Simulation summary

| compound | symmetry | case | method | remark | result | observed |
|---|---|---|---|---|---|---|
| Nb<sub>3</sub>Ti<sub>5</sub>Si<sub>8</sub> | Cmmm | neutral Ti vacancy (site 3 of 3), 32-atom cell | r²SCAN | - | electronic density of states near the Fermi level (within about 0.4 eV) 0.588 states/eV per atom | - |
| Ba<sub>2</sub>PbTi<sub>3</sub>O<sub>9</sub> | P3m1 | - | MACE-MPA-0 (machine-learned potential) | - | highest Γ-point phonon frequency of the simulation cell 772.7 cm^-1 | - |
| NbP | P-6m2 | (11-20) surface, 6.6 Å film | LDA | - | electronic density of states near the Fermi level (within about 0.2 eV) 0.685 states/eV per atom | - |
| MoGeSi(110) surface | I4mm | 11.6 Å film | LDA | - | electronic density of states near the Fermi level (within about 0.2 eV) 0.597 states/eV per atom | - |
| 3R-WS2 | R3m | sheet, 3 layers | PBEsol | - | theoretical minimum direct band gap 1.751 eV | bulk WS2 (3R, R3m): smallest direct gap 2.06 eV (77 K, A exciton transition energy, exciton binding not added) |
| Mn2CdSi | P4/mmm | (110) surface, 5.8 Å film | PBEsol | - | avg. NN distance r<sub>NN</sub> 2.506 angstrom; vertical distance between the film's topmost and bottommost nuclei 4.212 angstrom; shortest interatomic distance 2.361 angstrom | - |
| Th<sub>2</sub>Ag(101) surface | I4/mcm | 11.3 Å film | r2SCAN+SOC | doubtful: it includes the strain energy of another functional's geometry | surface energy σ 1.29 J m-2 | - |
| Ti3NbN4 | P4/mmm | (110) surface, 6.5 Å film | PBEsol | - | work function φ 2.86 eV | - |
| ZB InP(110) surface | - | 8.3 Å film | PBEsol | - | EA 3.98 eV | electron affinity 4.4 eV ((110) face, derived from the photoelectric threshold) |
| rhombohedral KNbO<sub>3</sub> | - | K-site Ca, 1 in 7 | PBEsol | doubtful | substitutional energy -2.02 eV | - |
| Al<sub>4</sub>P<sub>3</sub>As(11-20) surface | R3m | 5.9 Å film | PBE | - | ionization potential 5.49 eV | - |
| TiTaAlC(11-20) surface | P-3m1 | 6.2 Å film | r²SCAN | - | surface energy σ 2.73 J m-2 | - |
| HfTi(010) surface | Cm | 9.2 Å film | PBEsol | - | electronic density of states near the Fermi level (within about 0.2 eV) 1.124 states/eV per atom | - |
| MgGeO<sub>3</sub>(001) surface | C2/m | 17.8 Å film | LDA | - | ionization potential 7.34 eV | - |
| t-HfO<sub>2</sub>(100) surface | - | 19.5 Å film | HSE06@PBE | doubtful: the k-points may have missed a band edge, or a crossing of bands | EA 1.25 eV | HfO2 (phase not stated): electron affinity 2.7 eV |
| Ge3Si | P63mc | (10-10) surface, 3.5 Å film, hydrogen-capped | PW91 | - | EA 3.34 eV | - |
| tetragonal gamma-LiAlO<sub>2</sub>(001) surface | - | 6.3 Å film | PBEsol | - | EA 2.53 eV | - |
| β-Ge<sub>3</sub>N<sub>4</sub>(0001) surface | - | 6.2 Å film | PBEsol | - | surface energy σ 2.08 J m-2 | - |
| C49 TiSi<sub>2</sub>(001) surface | Cmcm | 3.6 Å film | PBEsol | - | surface energy σ 2.04 J m-2 | - |
| argutite (GeO<sub>2</sub>) | - | (001) surface plane, 8.7 Å film | HSE06@PBE | - | EA 6.40 eV | - |
| θ-CuGa<sub>2</sub>(001) surface | - | 5.8 Å film | PW91 | doubtful: it includes the strain energy of another functional's geometry | surface energy σ 0.79 J m-2 | - |
| MgZn<sub>2</sub>Te<sub>3</sub>(100) surface | Imm2 | 6.5 Å film | PBEsol | - | ionization potential 5.35 eV | - |
| Rb2CdHgF6 | Fm-3m | - | PBE | - | conduction-band effective mass 0.41 m_e | - |
| ZrTiS<sub>2</sub>Se<sub>2</sub> | P-3m1 | Se-site Bi, 1 in 8 | PBE+D3(BJ) | - | electronic density of states near the Fermi level (within about 0.4 eV) 0.414 states/eV per atom | - |